{"compound": "CrMn6C3", "space_group": "P63mc", "method": "PBE", "V/N [Å³/atom]": 9.0}
{"compound": "LaFe2AsF4", "space_group": "C2/m", "method": "r2SCAN+U", "calculated direct gap E_g^dir [eV]": 1.04}
{"compound": "cadmium gold gallium oxide (Cd2AuGaO4)", "space_group": "P-3m1", "method": "r2SCAN", "heat of formation [eV/atom]": -1.08}
{"compound": "RbNaBeF4", "space_group": "P3m1", "method": "r2SCAN", "heat of formation [eV/atom]": -3.25}
{"compound": "LiLuSi2N4", "space_group": "I-4", "method": "r2SCAN", "heat of formation [eV/atom]": -1.44}
{"compound": "Gd6Te2S7", "space_group": "P-31m", "method": "r2SCAN+D3", "magnetic moment per atom [μ_B/atom]": 0.00}
{"compound": "Ir3TeI3Br4", "space_group": "P3m1", "method": "r2SCAN", "theoretical density [g cm⁻³]": 7.03, "E_hull (compound itself excluded from the hull) [meV atom⁻¹]": 28, "E_coh [eV/atom]": 3.28}
{"compound": "NbFe", "space_group": "Pm-3m", "method": "r2SCAN", "shear modulus [GPa]": 61, "elastic modulus [GPa]": 163}
{"compound": "Sm2ZrN2S2", "space_group": "R-3m", "method": "r2SCAN+rVV10", "heat of formation [eV/atom]": -1.65}
{"compound": "rubidium zirconium oxide (Rb2Zr2O5)", "space_group": "P-6m2", "method": "r2SCAN", "theoretical density [g cm⁻³]": 4.01, "E_hull (compound itself excluded from the hull) [meV atom⁻¹]": 82, "E_coh [eV/atom]": 5.97}
{"compound": "tetragonal tantalum oxide phosphate", "system": "temperature: 1200", "method": "PET-MAD, by classical dynamics at 300 K", "linear thermal expansion coefficient at 300 K from molecular dynamics with a universal interatomic potential [ppm/K]": 6.4}
{"compound": "Al4Si4C7", "space_group": "P-3m1", "method": "PBE", "magnetic moment per atom [μ_B/atom]": 0.00}
{"compound": "nickel niobium fluoride (NiNbF6)", "space_group": "R-3", "method": "PBE", "V/N [Å³/atom]": 14.8}
{"compound": "hafnium zinc boride (Hf2ZnB2)", "space_group": "P-6m2", "method": "PBE", "V/N [Å³/atom]": 14.0}
{"compound": "palladium platinum sulfide (PdPtS2)", "space_group": "Pmmm", "system": "no spin", "method": "r2SCAN", "shear modulus [GPa]": 28, "elastic modulus [GPa]": 79}
{"compound": "AgCrSe2 (silver chromium diselenide)", "space_group": "R3m", "method": "r2SCAN+rVV10", "calculated energy band gap [eV]": 0.82, "measured": "band gap 0.5 eV (ordered layered phase, single crystal, optical conductivity from reflectivity)"}
{"compound": "calcium zinc arsenide (CaZn2As2)", "space_group": "P-3m1", "method": "r2SCAN+rVV10", "magnetic moment per atom [μ_B/atom]": 0.00}
{"compound": "CrO (chromous oxide)", "space_group": "P4_2/mmc", "method": "r2SCAN", "theoretical density [g cm⁻³]": 4.90, "E_coh [eV/atom]": 5.11}
{"compound": "cubic perovskite BaPaO3", "method": "r2SCAN", "theoretical density [g cm⁻³]": 7.64, "E_hull (compound itself excluded from the hull) [meV atom⁻¹]": 57, "E_coh [eV/atom]": 6.84}
{"compound": "NiV2S4", "space_group": "Fd-3m", "method": "r2SCAN", "theoretical density [g cm⁻³]": 4.11, "E_hull (compound itself excluded from the hull) [meV atom⁻¹]": 35, "E_coh [eV/atom]": 4.68, "electronic DOS g(E_F) [per eV per atom]": 0.80}
{"compound": "potassium manganese iridium oxide (K2MnIrO6)", "space_group": "Fm-3m", "method": "r2SCAN", "magnetic moment per atom [μ_B/atom]": 0.05}
{"compound": "magnesium manganese sulfide (MgMnS3)", "space_group": "Fddd", "method": "r2SCAN+rVV10", "highest magnetic moment on any atom [μB]": 2.95, "μ_0M_s [T]": 0.00, "energy by which FM order is favored over the best competing order [meV per magnetic atom]": -18.3}
{"compound": "Sb4H3Cl9", "space_group": "Pm", "method": "r2SCAN+D4", "calculated direct gap E_g^dir [eV]": 3.33}
{"compound": "4H-barium manganese trioxide", "method": "r2SCAN", "theoretical density [g cm⁻³]": 6.31, "E_hull (compound itself excluded from the hull) [meV atom⁻¹]": 14, "E_coh [eV/atom]": 5.36, "measured": "BaMnO3 (β, hexagonal, P63/mmc): density 6.07 g/cm³ (pycnometry)"}
{"compound": "cesium sodium iron oxide (CsNaFe2O4)", "space_group": "P2_1", "system": "transition: Néel", "method": "r2SCAN fit to orders", "Curie-Weiss temperature from energy mapping [K]": -2016, "spin-wave bandwidth (total-energy mapping method) [meV]": 201, "magnon speed from a fit to the energies of magnetic configurations [km s⁻¹]": 62.8}
{"compound": "zirconium tungsten boride (ZrWB2)", "space_group": "Amm2", "method": "PBE", "theoretical density [g cm⁻³]": 10.46, "E_hull (compound itself excluded from the hull) [meV atom⁻¹]": 133, "E_coh [eV/atom]": 7.40, "electronic DOS g(E_F) [per eV per atom]": 0.20}
{"compound": "VTeSe", "space_group": "P3m1", "method": "r2SCAN", "theoretical density [g cm⁻³]": 5.80, "E_hull (compound itself excluded from the hull) [meV atom⁻¹]": 92, "E_coh [eV/atom]": 3.81, "electronic DOS g(E_F) [per eV per atom]": 0.45}
{"compound": "Fe-Zn-Al compound Fe2ZnAl5", "space_group": "Pnnm", "system": "no spin", "method": "r2SCAN", "V/N [Å³/atom]": 15.2}
{"compound": "RbAlO2", "space_group": "I-42d", "method": "PBE", "theoretical density [g cm⁻³]": 3.75, "E_hull (compound itself excluded from the hull) [meV atom⁻¹]": -147, "E_coh [eV/atom]": 5.12}
{"compound": "Al2Si2O7", "space_group": "C2/m", "method": "r2SCAN", "V/N [Å³/atom]": 9.8}
{"compound": "CsPbBr3 (caesium lead bromide)", "space_group": "Pmmn", "method": "r2SCAN with spin-orbit coupling", "VBM spin splitting (r2SCAN) [meV]": 0.000, "valence-band-edge Rashba constant calculated with r²SCAN [eV Å]": 0.00, "r2SCAN spin splitting at the conduction band minimum [meV]": 0.000, "Rashba parameter at the conduction band minimum (r2SCAN) [eV Å]": 0.00, "ΔE_valley (VBM, r2SCAN) [meV]": 0.000}
{"compound": "Cs-Pd-Pt compound Cs6PdPt2", "space_group": "Immm", "method": "PBE", "heat of formation [eV/atom]": -0.01}